First-principles data

Crystal & Symmetry & Theory & Remark & Result & experiment \\
\hline
Pt2TeSe4 & C2/m & r²SCAN+rVV10 & - & density 8.72 g/cm^3; formation energy ΔE$_{cp}$ relative to the most competing phases 28 meV/atom; cohesive energy 4.00 eV per atom; total DOS at the Fermi energy 0.08 per eV per atom & - \\
Al2O3 & Pbcn & HSE06 & - & calculated minimum direct energy gap 7.50 eV & Al2O3 (corundum, R-3c): band gap 9.1 eV (300 K, normal-incidence specular reflectance) \\
TcMo$_2$O$_8$ & C2/m, no. 12 & r²SCAN+U & - & G-modulus 26 GPa; E 60 GPa & - \\
Mo$_2$NiO$_7$ & Pnna, no. 52 & r²SCAN+U+rVV10 & the magnetic order is undecided & net magnetization 0.0 μB per atom & - \\
NiSnO$_3$ (nickel(II) stannate) & R$\bar{3}$, no. 148 & r²SCANh & - & V/N 11 A^3/atom & - \\
CoSr$_2$Se$_4$ & Pnma, no. 62 & r²SCAN & - & ΔH$_f$ -1.3 eV per atom & - \\
NbNi3Se5 & P21/m & r²SCAN+rVV10 & - & ΔH$_f$ -0.6 eV per atom & - \\
ReWRu$_2$O$_8$(010) slab & Pnn2, no. 34 & r²SCAN & - & electron work function 5.8 eV & - \\
Y$_3$S$_5$ & P2$_1$, no. 4 & r²SCAN+rVV10 & - & ΔH$_f$ -2.3 eV per atom & - \\
SrTiInSi2 & Pnma & r²SCAN & - & ΔH$_f$ -0.3 eV per atom & - \\
Fe3Ge & I4/mmm & r²SCAN & - & V/N 12 A^3/atom & Fe3Ge (P63/mmc): volume 12.21 Å³/atom (diffraction) \\
Al$_3$YS$_6$ & Pa$\bar{3}$, no. 205 & r²SCAN+rVV10 & - & density 2.67 g/cm^3; formation energy ΔE$_{cp}$ relative to the most competing phases 59 meV/atom; cohesive energy 4.91 eV per atom & - \\
PbTcNa$_2$ & P4/nmm, no. 129 & r²SCAN & - & density 5.89 g/cm^3; formation energy ΔE$_{cp}$ relative to the most competing phases 85 meV/atom; cohesive energy 2.91 eV per atom; total DOS at the Fermi energy 0.58 per eV per atom & - \\
SnZn$_2$Zr$_2$ & P$\bar{6}$2m, no. 189 & r²SCAN & - & V/N 19 A^3/atom & - \\
TaIrNiTe$_2$ & P6$_3$mc, no. 186 & r²SCAN+rVV10 & - & V/N 21 A^3/atom & - \\
Cu3Co9O16 & Cm & r²SCAN+U & - & spin-spiral energy gain over the lowest collinear state 1.2 meV per magnetic atom; spin-spiral rotation angle per unit length 269 ° per nm; spin-spiral wavelength λ 13 Å & - \\
Th$_5$NiN$_4$ & Cmcm, no. 63 & r²SCAN & - & ΔH$_f$ -1.4 eV per atom & - \\
HgGa6GeAs8 & F-43m & r²SCAN & - & B$_0$ 67 GPa & - \\
TaGdB$_4$ & P6/mmm, no. 191 & r²SCAN & - & net magnetization 0.0 μB per atom & - \\
V$_2$CN$_4$ & C2/m, no. 12 & r²SCAN & - & highest magnetic moment on any atom 0.68 Bohr magnetons; net magnetization 0.00 T; lowest energy among non-FM spin configurations, referenced to FM -25 meV per magnetic atom & - \\
RbNiO2 & Cmce & r²SCAN & - & highest magnetic moment on any atom 1.64 Bohr magnetons; net magnetization 0.00 T; lowest energy among non-FM spin configurations, referenced to FM -156 meV per magnetic atom & - \\
PdFe$_4$Re$_3$ & P$\bar{6}$m2, no. 187 & r²SCAN & - & density 13.76 g/cm^3; formation energy ΔE$_{cp}$ relative to the most competing phases 223 meV/atom; cohesive energy 5.49 eV per atom; total DOS at the Fermi energy 0.65 per eV per atom & - \\
BaCuCdAlSe4 & I-4 & r²SCAN & - & ε$_∞$ (r2SCAN) 7.49 & - \\
KSbTe$_2$ & R$\bar{3}$m, no. 166 & r²SCAN+rVV10 & - & density 4.93 g/cm^3; formation energy ΔE$_{cp}$ relative to the most competing phases -12 meV/atom; cohesive energy 2.79 eV per atom & - \\
MnCuLiSe$_2$(0001) slab & P3m1, no. 156 & r²SCAN & may be polar & surface formation energy 0.4 J m-2 & - \\
VGa$_3$O$_6$ & C2/m, no. 12 & r²SCAN+U & - & ΔH$_f$ -2.2 eV per atom & - \\
CoIn2Te4 & P3m1 & r²SCAN+rVV10 & - & ΔH$_f$ -0.2 eV per atom & - \\
Pt$_3$Sc$_2$Si$_2$ & Pbam, no. 55 & r²SCAN & - & G-modulus 98 GPa; E 249 GPa & - \\
Be$_{16}$Ta$_3$C$_{10}$ & P4/mmm, no. 123 & r²SCAN & - & G-modulus 211 GPa; E 485 GPa & - \\
PtZr$_4$Si$_4$ & C2/m, no. 12 & r²SCAN & - & B$_0$ 159 GPa & - \\
HfNiY$_3$N$_5$ & R3m, no. 160 & r²SCAN & - & calculated minimum direct energy gap 0.78 eV & - \\
Ni$_2$B (dinickel boride) & Fddd, no. 70 & r²SCAN & - & V/N 9 A^3/atom & Ni2B (I4/mcm): volume 8.82 Å³/atom (diffraction) \\